First-principles data

AuGaAl (F-43m), on the lattice of CuGaAl
functional: SevenNet-l3i5 (machine-learned potential)
polycrystalline longitudinal sound velocity: 4.530 km/s
transverse wave speed cT in a polycrystalline solid: 1.249 km/s
θD^el: 167.5 K

cubic magnesium stannide
functional: CHGNet 0.3.0 (machine-learned potential)
polycrystalline longitudinal sound velocity: 3.536 km/s
transverse wave speed cT in a polycrystalline solid: 1.084 km/s
θD^el: 123.6 K
measured: Debye temperature 340 K (from elastic constants, from measured elastic constants)

rock-salt lanthanum monoselenide (Fm3̄m)
functional: SevenNet-l3i5 (machine-learned potential)
polycrystalline longitudinal sound velocity: 4.218 km/s
transverse wave speed cT in a polycrystalline solid: 2.117 km/s
θD^el: 231.6 K
measured: Debye temperature 231 K (calorimetric, low-temperature specific heat)

YGa₃ (Pm3̄m), keeping the YAl₃ lattice
functional: PET-OMat-S (machine-learned potential)
polycrystalline longitudinal sound velocity: 4.172 km/s
transverse wave speed cT in a polycrystalline solid: 2.333 km/s
θD^el: 287.8 K

Zr3Mg (Pm-3n)
functional: SevenNet-0 (machine-learned potential)
polycrystalline longitudinal sound velocity: 4.213 km/s
transverse wave speed cT in a polycrystalline solid: 1.696 km/s
θD^el: 202.0 K

L12 Fe₃Pt
functional: PET-OMat-S (machine-learned potential)
polycrystalline longitudinal sound velocity: 4.002 km/s
transverse wave speed cT in a polycrystalline solid: 1.825 km/s
θD^el: 260.1 K

LiAlCo₄Se₈ (F4̄3m)
functional: PET-OMat-S (machine-learned potential)
polycrystalline longitudinal sound velocity: 4.351 km/s
transverse wave speed cT in a polycrystalline solid: 2.162 km/s
θD^el: 270.7 K

rock-salt indium(III) nitride (Fm3̄m)
functional: GGA-PBE
polycrystalline longitudinal sound velocity: 5.892 km/s
transverse wave speed cT in a polycrystalline solid: 3.407 km/s
θD^el: 476.1 K
measured: InN (P63mc): Debye temperature 660 K (calorimetric, fit over narrow temperature range, heat capacity Debye fit)